Calculated properties

DFT-PBEsol predicts that SrScIr4 (space group F-43m) has an energy of formation of -0.42 eV/atom.
PET-OMAD-S (machine-learned potential) predicts that V2NbTa2C5 (space group Imm2) has a shear modulus (Hill average) of 150.0 GPa, a Young's modulus (Hill average) of 384.1 GPa, a Poisson's ratio (Hill average) of 0.280, a longitudinal speed of sound in a polycrystal of 6.978 km/s, a transverse speed of sound in a polycrystal of 3.855 km/s and an elastic Debye temperature of 590.7 K.
GW (G0W0 from PBEsol) predicts that BN (space group P-6m2) has a theoretical smallest direct gap of 6.109 eV. As measured, BN (hexagonal (layered), P63/mmc) has a smallest direct gap of 6.42 eV (film, 300 K, photocurrent excitation spectroscopy).
PBE+D3(BJ) gives zinc-blende ZnSe (space group F-43m) an energy of formation of -0.66 eV/atom. In the lab, ZnSe (F-43m) shows a formation enthalpy of -163.18 kJ/mol.
DFT-r2SCAN gives NiTa2 (space group Fm-3m) (remark: without LO-TO splitting) a top optical phonon of 205 cm-1.
DFT-r2SCAN predicts that Na4Cr6TlO12 (space group P-1) has a largest spin moment on one atom of 2.900 μB.
DFT-PBE predicts that Ba2SnZrO6 (space group P4/mmm) has an energy of formation of -2.79 eV/atom.
DFT-PBEsol gives In3Al5 (space group P2/m) (remark: doubtful: the cells may differ in a second way, such as a distortion that only some of them made, so their differences needn't come from the stated change) a volume of 19.9 Å³/atom.
DFT-PBEsol predicts that Fe2CoCu (space group Pmmm) has an energy of formation of 0.10 eV/atom.
PBEsol0 gives Al3PAsSb (space group Imm2) a theoretical smallest direct gap of 2.535 eV.
PBE+D3(BJ) predicts that TiMoS4 (space group P-6m2) (at 6 gigapascals) has a density of states at the Fermi level of 0.300 states/eV per atom.
DFT-PBE gives CrPd3 (space group R-3m) (remark: not the ground state; doubtful) a net moment of 0.31 μB/atom.
DFT-r2SCAN gives TiMo (space group Cmmm) (uniaxial [001] strain of +3%) a lowest optical phonon at the zone centre (negative if imaginary) of 164.0 cm⁻¹.
PET-OMAD-S (machine-learned potential) gives CaMg14Ta (space group P-6m2) a volume of 22.4 Å³/atom.
rev-vdW-DF2 gives Ta2WMoSe8 (space group Imm2) a volume of 21.3 Å³/atom.
RPBE predicts that CuVTeSe (space group Pmm2) has a density of states within about 0.2 eV of the Fermi level of 0.405 states/eV per atom, a mean Fermi velocity of 2.699 10⁵ m/s, a spin polarisation near the Fermi level of 99.98 % and a largest spin moment on one atom of 1.953 μB.
SevenNet-l3i5 (machine-learned potential) predicts that SrCu2O3 (space group Cmmm) (-1% biaxial strain in the (001) plane) has a volume of 13.4 Å³/atom.
PBE0@PBE gives Cd2F3Cl (space group R3m) (at 2 gigapascals) a theoretical smallest direct gap of 4.891 eV.
PBE+D3(BJ) predicts that NbMo2ReS8 (space group P-6m2) (-1.5% biaxial strain in the (0001) plane) has a strain normal to the (0001) plane of 0.541 %.
DFT-PBE predicts that Cu3Sn (space group P-3m1) (at 2 gigapascals) (remark: doubtful) has a mean Fermi velocity of 9.330 10⁵ m/s.
DFT-PBEsol predicts that GaAlSb2 (space group R3m) (applied [1-100]–[11-20] shear of +2.25%) has a mean distance to the nearest neighbour of 2.647 Å, a shortest distance from Sb to its first shell of neighbours of 2.645 Å and a longest distance from Sb to its first shell of neighbours of 2.668 Å.
r2SCAN+D3(BJ)-ATM+SOC predicts that WPtSi (space group Pnma) has a density of states within about 0.4 eV of the Fermi level of 0.489 states/eV per atom.
DFT-PBEsol gives hcp Ru (space group P63/mmc) (at 4 GPa) a lattice constant a of 2.682 Å, a lattice constant c of 4.228 Å, a density of 12.75 g/cm³, a mean distance to the nearest neighbour of 2.620 Å, a shortest distance from Ru to its first shell of neighbours of 2.620 Å and a longest distance from Ru to its first shell of neighbours of 2.682 Å. In the lab, Ru (close-packed hexagonal, P63/mmc) at ambient pressure shows a density of 12.37 g/cm³ (298 K). In the lab, Ru (hcp, P63/mmc) at ambient pressure shows a = 2.71, c = 4.28 Å (298 K).
DFT (LDA) gives Ge3Si3N8 (space group Imm2) (+3% equibiaxial strain in (001)) a hole mass (harmonic mean over directions) of 0.731 m_e, an energy relative to the unstrained cell of 23.78 meV/atom and a mean in-plane stress, positive in tension of 13.57 GPa.
DFT-r2SCAN gives Cu2ZnO4 (space group I41/a) (+1% biaxial strain parallel to (110), zero out-of-plane strain) a theoretical smallest direct gap of 0.560 eV.
DFT-PBEsol gives ZrSnSe4 (space group I-4) (+4.5% biaxial strain in the (110) plane, other dimensions held) a theoretical smallest direct gap of 0.825 eV.
DFT-r2SCAN predicts that AgIn (space group C2/m) (-2.4% equibiaxial strain in (001)) has a density of states within about 0.2 eV of the Fermi level of 0.288 states/eV per atom, a mean Fermi velocity of 12.86 10⁵ m/s, an energy relative to the unstrained cell of 9.083 meV/atom and a mean in-plane stress, positive in tension of -3.017 GPa.
mBJ gives HgInGaTe4 (space group Aem2) (remark: doubtful) a mean electron mass of 0.14 m_e.
PBE+U predicts that NaMnVO5 (space group Pmn21) has a net moment of 0.38 μB/atom.
DFT-PBE predicts that YAlO3 (space group Pm-3m) (cell parameters taken from LaAlO3) has a shear modulus (Hill average) of 107.8 GPa, a Young's modulus (Hill average) of 258.1 GPa, an elastic constant C11 of 260.6 GPa, an elastic constant C12 of 82.92 GPa and an elastic constant C44 of 122.7 GPa.
DFT-PBEsol gives Nb2O5 (space group Pmmn) (+2% uniaxial strain along [001], other dimensions held) a lowest optical phonon at the zone centre (negative if imaginary) of 40.65 cm⁻¹.
DFT-PBEsol predicts that InGaScAlO6 (space group Cm) has a theoretical smallest direct gap of 2.495 eV.